## cubic perovskite KUO$_{3}$
DFT (LDA) results
maximum site-projected spin moment: 0.937 μ_B
experimental value: ordered moment = 0.2 μB (for U, low-temperature neutron powder diffraction)

## Ti$_{3}$MoZn$_{2}$ (Cmmm)
DFT-PBEsol results
atomic volume: 15.1 Å³/atom